Simulation summary

[r2SCAN meta-GGA] orthorhombic CaRh₂O₄ [Pnma, #62]: electronic permittivity = 7.86, lowest optical vibration at Γ = 97 cm⁻¹, highest vibration at Γ, with the longitudinal shift = 669 cm⁻¹
[r2SCAN, for the best-conducting or the mean polarisation] DyIr2Si2 [P4/nmm], wavelength: 633, thickness: 10 (remark: above a zero of ε1 at 1.51 eV that is too damped to count): energy of the lowest plasmon for the best-conducting or the mean polarisation = 20.41 eV
[Boltzmann equation in r2SCAN] chalcopyrite LiGaTe₂ [I-42d, #122]: share of the lattice thermal conductivity that is tunnelling between modes at 300 K by the Boltzmann equation in r2SCAN = 1.30 %, ratio of the best direction's lattice thermal conductivity to the worst's at 300 K by the Boltzmann equation in r2SCAN = 1.41, lattice thermal conductivity in r2SCAN at 300 K in the worst direction = 5.75 W/(m K), mean width of the phonons, as a share of their frequency, at 300 K by the Boltzmann equation in r2SCAN = 1.07 %, mean lattice thermal conductivity at 300 K by the Boltzmann equation in r2SCAN = 6.54 W/(m K)
[r2SCAN meta-GGA] tetragonal Sr₈Bi₅As [I-4, #82]: density = 5.95 g/cm³, energy above competing phases = 38 meV/atom, cohesive energy = 3.16 eV/atom, states at Fermi level = 0.76 per eV per atom
[r2SCAN meta-GGA] orthorhombic Zn₃Zr₂O₇ [Cmc2₁, #36]: density = 5.93 g/cm³, energy above competing phases = 116 meV/atom, cohesive energy = 5.55 eV/atom
[r2SCAN meta-GGA] orthorhombic Hf₂ZnC [Cmcm, #63]: density = 11.53 g/cm³, energy above competing phases = 16 meV/atom, cohesive energy = 6.14 eV/atom, states at Fermi level = 0.36 per eV per atom
[HSE06 hybrid DFT] scheelite-type SrMoO4 [I41/a]: lattice thermal conductivity in its best direction at 300 K by the Boltzmann equation in HSE06 = 3.19 W/(m K)
[r2SCAN+rVV10] Aurivillius-phase CaBi₂Ta₂O₉ [Cmc2₁, #36]: bulk modulus = 88 GPa
[r2SCAN meta-GGA] Li2FeF6 [P42/mnm]: largest atomic moment = 3.16 μB, magnetisation = 0.00 T, lead of parallel spins over the best other order = -3 meV per magnetic atom
[r2SCAN meta-GGA] orthorhombic Y₃RuO₇(0 1 1) surface [C222₁, #20]: surface energy = 1.1 J/m2
[r2SCAN meta-GGA] zircon-type LuVO₄: density = 6.30 g/cm³, energy above competing phases = -196 meV/atom, cohesive energy = 6.64 eV/atom [measured: density 6.23 g/cm³ (zircon type)]
[r2SCAN meta-GGA] orthorhombic ZnAlAsS [Pmm2, #25], temperature: 300: lattice thermal conductivity in its best direction at 300 K by the Boltzmann equation in r2SCAN = 19.76 W/(m K), mean lattice thermal conductivity with one isotope of each element at 300 K by the Boltzmann equation in r2SCAN = 15.74 W/(m K), share of the heat-carrying phonons' scattering that is by four-phonon collisions at 300 K by the Boltzmann equation in r2SCAN = 12.0 %, free path beyond which half of the heat is carried at 300 K by the Boltzmann equation in r2SCAN = 136.3 nm, lattice thermal conductivity along a at 300 K by the Boltzmann equation in r2SCAN = 19.76 W/(m K), lattice thermal conductivity along b at 300 K by the Boltzmann equation in r2SCAN = 14.39 W/(m K)
[r2SCAN meta-GGA] cubic Mg₄Ir₇As₆ [Im-3m, #229]: volume = 16 Å³/atom [measured: volume 15.53 Å³/atom (diffraction)]
[DD-r2SCANH with spin-orbit coupling] monoclinic Pb₂Ti₃O₈ [Cm, #8]: excess of the least direct gap over the band gap by DD-r2SCANH = 0.27 eV
[DFT (PBEsol)] AlB2 [P6/mmm]: density = 3.18 g/cm³, energy above competing phases = 2 meV/atom, states at Fermi level = 0.12 per eV per atom [measured: density 3.17 g/cm³ (hexagonal, X-ray)]
[r2SCAN meta-GGA] hexagonal KNb₆Se₈ [P-6, #174]: volume = 21 Å³/atom